Crystal; Space group; lab value; Method; Remark; Result
Cs2TiS3; Cmcm; -; r2SCAN+rVV10; -; heat of formation -1.56 eV per atom
ReNCl4; I4; -; HSE06; -; calculated bandgap energy 1.90 eV
BaSr3FeO5; Cmcm; -; r2SCAN+U; -; heat of formation -2.67 eV per atom
SrOs2O6; Pmma; -; r²SCAN; -; heat of formation -1.61 eV per atom
Ca2Y2S5; Cmc21; -; r2SCAN+rVV10; -; volume 23.7 A^3/atom
Cs2AuCrCl6; Fm-3m; -; r2SCAN+U+rVV10; -; "ρ 4.63 g cm⁻³; E_compound − E_competing phases 96 meV/atom"
LiTaNi2Sb2; R3m; -; r²SCAN; -; calculated smallest direct gap 0.76 eV
(As4S6)(AsCl3)(SCl4); P1; -; r2SCAN+D4; -; "ρ 2.63 g cm⁻³; E_compound − E_competing phases 194 meV/atom"
BiIrSe2S; Pnma; -; r2SCAN+rVV10; -; "ρ 8.98 g cm⁻³; cohesive energy 4.15 eV per atom"
tetragonal spinel Mn2TiO4; -; density = 4.49 g/cm³ (α); r2SCAN+U; -; "ρ 4.51 g cm⁻³; E_compound − E_competing phases 0 meV/atom"
Eu2NBr; P-3m1; -; r²SCAN; -; volume 22.4 A^3/atom
Sr2MnReO6; Fm-3m; -; r2SCAN+U; -; calculated bandgap energy 0.00 eV
LiMn2CuP2; P4222; -; a study of an altermagnet's splitting in HSE06 (with r2SCAN's k-mesh correction); from a coarse k-mesh; average altermagnetic splitting ⟨ΔE⟩ from HSE06 0.124 eV
Gd2Mg3Ru; P4/mmm; -; r²SCAN; -; "ρ 5.63 g cm⁻³; E_compound − E_competing phases 3 meV/atom; cohesive energy 3.41 eV per atom; N(EF) 0.44 per eV per atom"
ScOCl; Pmmn; -; derived from diffusion Monte Carlo on cohesion (with LDA's fixed nodes, against r2SCAN+rVV10); -; reduction in cohesive energy by diffusion Monte Carlo 0.27 eV per atom
Cs2FeAuF6; Fm-3m; -; r2SCAN+U; -; ρ 5.95 g cm⁻³
Li3Cr2O5; P1; -; r2SCAN+U; the magnetic order is undecided; "maximum magnetic moment on an individual atom 2.31 μ_B; magnetic polarization J 0.68 T; ferromagnetic stabilization energy relative to the lowest competing magnetic order 1.9 meV per magnetic atom"
BaCu4O3; I-4; -; r²SCAN; -; net magnetization 0.00 μB per atom
V2O5; Pnma; V2O5 (Pmmn): smallest direct gap = 2.3 eV (powder, diffuse reflectance); r2SCAN+rVV10; -; calculated smallest direct gap 2.10 eV
Ca5Pt3Au2; Cmcm; -; r²SCAN; -; volume 23.7 A^3/atom
ZrCrH8; I-4; -; r²SCAN; -; heat of formation -0.07 eV per atom
half-Heusler TiIrSb; -; -; r²SCAN; -; "modulus of elasticity in shear 71 GPa; tensile modulus 188 GPa"
KSi3O5N; P21; -; r²SCAN; -; net magnetization 0.00 μB per atom
RbPb; I41/acd; -; r2SCAN+rVV10; -; "ρ 5.71 g cm⁻³; E_compound − E_competing phases -147 meV/atom; cohesive energy 2.32 eV per atom"